First-principles data

Compound	Symmetry	System	Method	Remark	Result	expt.
Y2Co3Ge5	C2/c	-	GGA-PBE	-	volume 16.4 Å³ per atom	-
MgCdTe2	P-4m2	-	GGA-PBE	-	volume 35.3 Å³ per atom	-
ZrGe2Si3N8	C2	-	GGA-PBEsol	-	mean distance from the Zr site to its 4 nearest neighbours 2.020 Å	-
Li2Co3SbO8	R-3m	-	MACE-MPA-0 (machine-learned potential)	-	volume 10.1 Å³ per atom	-
CsCl-type TiAu	-	-	GGA-PBE	-	volume 17.5 Å³ per atom	volume 17.23 Å³/atom (diffraction)
cinnabar-type CdTe	P3121	+3% biaxial strain parallel to (10-10), zero out-of-plane strain	GGA-PBE	-	mean in-plane stress, positive in tension 2.373 GPa	-
AlB2-type TiB2	P6/mmm	-	rev-vdW-DF2	without LO-TO splitting	highest zone-center phonon frequency 884 cm⁻¹	-
CsCl-type CsBr	Pm-3m	-	GGA-PBE	-	density 4.184 g/cm³; mean distance to the nearest neighbour 3.800 Å; lattice constant a 4.387 Å; mean distance from the Br site to its 8 nearest neighbours 3.800 Å	density 4.44 g/cm³ (Tl-activated scintillator), a = 4.287 Å (single crystal)
Ba2TiSnO6	P4/mmm	-2.25% biaxial strain in the (110) plane	GGA-PBEsol	doubtful	energy relative to the unstrained cell 15.99 meV/atom	-
Ti2Ta2NbCo5	P4/mmm	(110) biaxial strain, ε = -3%	GGA-PBE	doubtful	energy relative to the unstrained cell 15.92 meV/atom	-
PbCdTe2	P3m1	-	PET-OMAD-S (machine-learned potential)	-	lowest optical phonon at the zone centre (negative if imaginary) 10.63 cm⁻¹	-
ZrW3Si4	Pmm2	+1.5% [001]/[010] shear strain	GGA-PBE	-	density of states within about 0.2 eV of the Fermi level 0.420 states/eV per atom	-
InGaSe2	-	ultrathin sheet, both in-plane lattice constants changed by -1.5%	GGA-PBEsol	-	computed band gap 1.62 eV	-
MgCdZn3O5	R3m	-	MACE-MPA-0+D3(BJ) (machine-learned potential)	-	volume 12.9 Å³ per atom	-
MgZn7O8	Pm	(010) biaxial strain, ε = -1.6%	GGA-PBE	-	computed smallest direct gap 1.008 eV	-
Cs2Ge2Cl3Br3	P-4m2	-	PET-OMAD-S (machine-learned potential)	-	formation energy -1.31 eV per atom	-